Simulation summary

LaY [P-6m2], pressurized to 4 GPa by PET-MAD-S 1.6 (machine-learned potential) -> volume per atom 31.4 Å³ per atom
B27 titanium monosilicide, ε_biax = -0.8% in the (010) plane by PBEsol -> unit-cell parameter a 6.400 angstrom, lattice parameter b 3.643 angstrom, cell length c 4.924 angstrom, ρ 4.394 g/cm^3, ⟨d_NN⟩ 2.460 angstrom, minimum distance from Si to its nearest neighbors 2.390 angstrom [experimental value: TiSi (Pnma): a = 6.55, b = 3.64, c = 4.99 Å (published cell of synthetic TiSi, on the paper's own axes); unstrained TiSi (FeB type, Pnma): density = 4.34 g/cm³]
B6N5P [R3] by GFN1-xTB (tight binding) -> bulk modulus 318 GPa
WMoO4 [P-6m2] by HSEsol -> theoretical energy gap 1.08 eV
SiSbAsO7 [P63], +1.6% biaxial strain in the (11-20) plane by PBE -> volume per atom 14.7 Å³ per atom
PdPtSbI [P3m1] by PBE (remark: doubtful: it relaxed to a cell whose proportions differ from the given one's by over 8%) -> volume per atom 23.0 Å³ per atom
B6O [R-3m] by HSE06@PBE -> theoretical energy gap 2.83 eV
Sr2TiSnO6 [P4mm] by LDA -> volume per atom 12.3 Å³ per atom